According to PBEsol with the coupling to phonons, the Ba-Mg-Cd compound Ba₂MgCd₃ (#166) has a Sommerfeld coefficient of 37.55 mJ/(mol K²). At the r²SCAN level, SrCdF₄ (strontium cadmium fluoride) (#123) shows an E_form of -3.3 eV per atom. At the optB86b-vdW level, NbSe3 (P21/m) shows a density of 6.42 g cm⁻³ and a total DOS at the Fermi energy of 0.29 per eV per atom. When NbSe3 (monoclinic, Pm) is measured, the density is 6.406 g/cm³. According to r²SCAN, Ag₄₄O₁₅ (silver oxide) (#111) has a density of 8.13 g cm⁻³, a decomposition energy ΔEd (compound minus competing phases) of 27 meV per atom and an atomization energy per atom of 2.96 eV per atom. According to HSE06, Mg₂ZnF₆ (magnesium zinc fluoride) (#150) has a calculated band-gap energy of 8.1 eV. According to r²SCAN, the K-Mg-Hg compound K₂MgHg₇ (#127) has a magnetic moment of 0.0 μB/atom. At the anisotropic Eliashberg theory in PBEsol level, Rh₃InSnSe₂ (rhodium indium tin selenide) (#166) shows an anisotropic Eliashberg Tc of 0.0 K. At the an independent-particle absorption spectrum (r2SCAN, shifted to HSE06's gap) level, O₃Rb₄Te₂ (#156) shows a birefringence at 589 nm of 0.081, a RI at 589 nm of 1.99 and a calculated absorption onset offset E_onset − Eg of 0.04 eV. At the r2SCAN+D4, averaged at 300 K level, bismuth thioiodide (BiSI) (#59) shows a direction-averaged hole mass of 0.55 m₀. At the r²SCAN level, ClLaO₂Pb (#107) shows a decomposition energy ΔEd (compound minus competing phases) of 29 meV per atom. According to r²SCAN, Mn₂Ir₄P (manganese iridium phosphide) (#139) has a density of 15.41 g cm⁻³, a decomposition energy ΔEd (compound minus competing phases) of 86 meV per atom, an atomization energy per atom of 5.86 eV per atom and a total DOS at the Fermi energy of 0.54 per eV per atom. At the HSE06 level, Cd₆PtO₈ (cadmium platinum oxide) (#225) shows a calculated band-gap energy of 1.1 eV. According to a learned potential, which relaxed it where DFT didn't, the Li-Ir-Al compound Li₃IrAl₄ (#123) has a MLIP equilibrium volume V0 of 13.96 Å³/atom, a formation energy of the structure optimised solely with a machine-learnt potential of -0.408 eV per atom and an energy relative to competing phases after MLIP-only relaxation of 67 meV per atom. At the r²SCAN level, Cs₃F₁₂Ga₂KLi₂ (#115) shows an E_form of -3.1 eV per atom. At the LDA level, MgAlSb (I4/mmm) shows a V/N of 22 Å³/atom. At the r2SCAN+rVV10 with independent particles and HSE06's gap, at long wavelengths level, thallium tetrachloroaurate (TlAuCl₄) (#15) (gap: HSE06, wavelength: 589, thickness: 500) shows an index of refraction n(λ → ∞) at the independent-particle level of 2.12 and a long-wavelength birefringence in the independent-particle approximation of 0.442. At the HSE06 level, strontium molybdate(VI) (SrMoO₄) (#141) shows a calculated band-gap energy of 5.4 eV. According to r²SCAN, NdOs₂BeB (neodymium osmium beryllium boride) (#22) has a V/N of 16 Å³/atom. According to HSE06, NNa₂NbO₂ (#36) has a calculated Eg (direct) of 4.41 eV. According to anisotropic Eliashberg theory in PBEsol, ZrBeB (zirconium beryllium boride) (#194) has an anisotropic Eliashberg Tc of 1.0 K. At the r2SCAN+rVV10 level, Lu₃Ir₃H (lutetium iridium hydride) (#47) shows a density of 16.16 g cm⁻³, an atomization energy per atom of 6.45 eV per atom and a total DOS at the Fermi energy of 0.222 per eV per atom. According to r²SCAN, disodium tetrachloropalladate (Na₂PdCl₄) (#123) has an E_form of -1.5 eV per atom. At the r2SCAN, of the electrons alone, at long wavelengths level, NaBeSb (P63/mmc) shows an optical anisotropy Δn of 0.461 and a refr. index of 2.939. At the linear response in PBEsol level, the Ta-Nb compound TaNb (#221) shows a dimensionless e-ph coupling constant of 1.09. As measured, TaNb (alloy, Im-3m) has an electron–phonon coupling constant of 0.78 (by McMillan's formula, from measured Tc and Debye temperature). At the AMSET in r2SCAN with spin-orbit coupling level, Na2AgSb (Cmcm) shows a Seebeck coefficient calculated with AMSET at 600 K and an electron concentration of 10¹⁹ cm⁻³ of -362 μV/K. According to r2SCAN with independent particles and HSE06's gap, where absorption reaches 1 per μm, chalcopyrite CGSe has a photon energy at α = 1 × 10⁴ cm⁻¹ of 1.44 eV. At the r²SCAN level, MgPtF₆ (magnesium platinum fluoride) (#148) shows an E_form of -2.4 eV per atom. According to r2SCAN+rVV10, for the best-conducting or the mean polarisation, FO₂W (#123) has a lowest plasmon energy (best-conducting or mean polarization) of 2.79 eV. At the r²SCAN level, rhombohedral sodium hexafluoroarsenate(V) (#148) (remark: without LO-TO splitting) shows a top zone-centre optical mode of 671 cm-1. According to r2SCAN with independent particles and HSE06's gap, where absorption reaches 1 per μm, NaBr2(ClO2) (C2) (gap: HSE06, wavelength: 589, thickness: 500) (remark: by direct transitions alone, 0.02 eV above the indirect gap) has a photon energy at α = 1 × 10⁴ cm⁻¹ of 2.73 eV. According to HSE06, LiTlCdO₃ (lithium thallium cadmium oxide) (#12) has a calculated Eg (direct) of 1.55 eV. At the optB86b-vdW level, InBO2 (P21) shows a density of 4.03 g cm⁻³ and a decomposition energy ΔEd (compound minus competing phases) of 93 meV per atom.